Calculated properties

According to revPBE, Zn3MgTe4 [No. 215] (remark: doubtful: it includes the strain energy of another functional's geometry) has an energy of mixing from MgTe and ZnTe in the F-43m structure of 17.57 meV/atom.
According to PBE+D3(BJ), a freestanding sheet of ZnSnSe2 [No. 160] (2-layer slab) has a calculated band gap of 0.51 eV.
At the DFT (r2SCAN) level, a (10-10) slab of AlInCu2O4 [No. 164] (slab thickness = 5.3 Å) shows a surface energy of 0.75 J/m².
At the r2SCAN+rVV10 level, a (0001) slab of Te-I (slab thickness = 17.9 Å) (remark: doubtful: it includes the strain energy of another functional's geometry) shows a surface energy of 0.62 J/m².
At the PBE+D3 level, a freestanding sheet of tetragonal SnO (1 layer thick) shows an ionization potential of 5.20 eV. Measurements on SnO (P4/nmm) find an ionisation energy of 4.65 eV (film, p-type, measured in air, photoelectron spectroscopy in air).
According to SevenNet-l3i5+D3(BJ) (machine-learned potential), a sheet of MgSn2O3 [Cmc21] (2 layers) has a cleavage energy of 0.39 J/m².
At the DFT (LDA) level, the (100) surface of Ga3Al2As3Sb2 [I-4m2] (8.4 Å film) shows an electron affinity of 4.17 eV.
At the DFT (r2SCAN) level, Sc substituting for Ti (site 2 of 2) in Ti2IrPtSi4 [Pm] (25% Sc) shows a density of states within about 0.4 eV of the Fermi level of 0.437 states/eV per atom.
According to DFT (r2SCAN), B11SiAs2 [No. 1] (pair in the far arrangement) (remark: doubtful: the reference from which the result counts may be unsound) has an interaction energy of the pair (negative for attraction) of 1.149 eV.
At the PBEsol+D3(BJ) level, a (100) slab of Al2InSb3 [No. 44] (slab thickness = 8.9 Å) shows an ionization potential of 4.70 eV.
At the DFT-PBEsol level, a neutral vacant Ga site in GaLiTe2 [No. 115] (32-atom cell, chemical potentials of the pure elements) shows a formation energy of 3.21 eV.
At the PET-MAD-S 1.6 (machine-learned potential) level, HfZr3C4 [Cmmm] shows a volume of 13.0 Å³ per atom.
According to DFT-PBEsol, HfSnS4 [Imma] has a density of 5.160 g/cm³, a mean distance to the nearest neighbour of 2.543 Å, a lattice constant a of 7.212 Å, a lattice constant b of 7.293 Å, a lattice constant c of 10.41 Å and a mean distance from Hf to its 6 nearest neighbours of 2.548 Å.
According to DFT (LDA), In2Tl2IClBr2 [No. 99] has an energy of mixing from TlInClBr and TlInIBr in the P4mm structure of 16.55 meV/atom.
According to DFT (r2SCAN), neutral antisite N on the C sublattice in Mo3CrC2N2 [No. 187] (32-atom cell, chemical potentials of the pure elements) has a formation energy of -1.02 eV.
At the DFT-PBE level, a Ga-for-Hf substitution in HfMgN2 [No. 122] (1 of 8 replaced) shows a net spin moment of the cell of 0.998 μB and a largest spin moment on one atom of 0.119 μB.
According to revPBE, SnSi4Ge5 [No. 44] (remark: doubtful: it includes the strain energy of another functional's geometry) has a formation energy of 0.07 eV per atom.
According to PBE+D3(BJ), a freestanding sheet of 1T-HfS2 (3-layer slab) has a mean distance to the nearest neighbour of 2.538 Å, a height between the outermost atoms of 14.46 Å and a mean spacing of the layers of 5.772 Å.
At the HSE06@PBE level, ZnP2 [No. 92] shows a calculated smallest direct gap of 2.258 eV. When ZnP2 (P41212) is measured, the smallest direct gap is 2.46 eV (optical spectra).
According to DFT-PBEsol, Hf4AgCu [C2/m] has a density of states within about 0.2 eV of the Fermi level of 0.483 states/eV per atom.
According to PET-MAD-S 1.6 (machine-learned potential), a neutral native Si interstitial in SnSiGe2 [No. 115] (32-atom cell, chemical potentials of the pure elements) has a formation energy of 3.40 eV.
According to DFT-PBEsol, a (111) slab of vacancy-ordered double perovskite HfCs2Cl6 (slab thickness = 11.9 Å) has a surface energy of 0.06 J/m².
According to DFT-PBEsol, a neutral vacant Co site in SnCoNb [No. 119] (in-plane strain: -1.5% biaxial, plane: (001), cell size: 24 atoms, μi = μi(pure element)) has a formation energy of 2.88 eV.
According to DFT-PBEsol, Zn2BeTe3 [No. 44] has a mean electronic relative permittivity of 8.508 and a long-wavelength refractive index (mean over directions) of 2.917.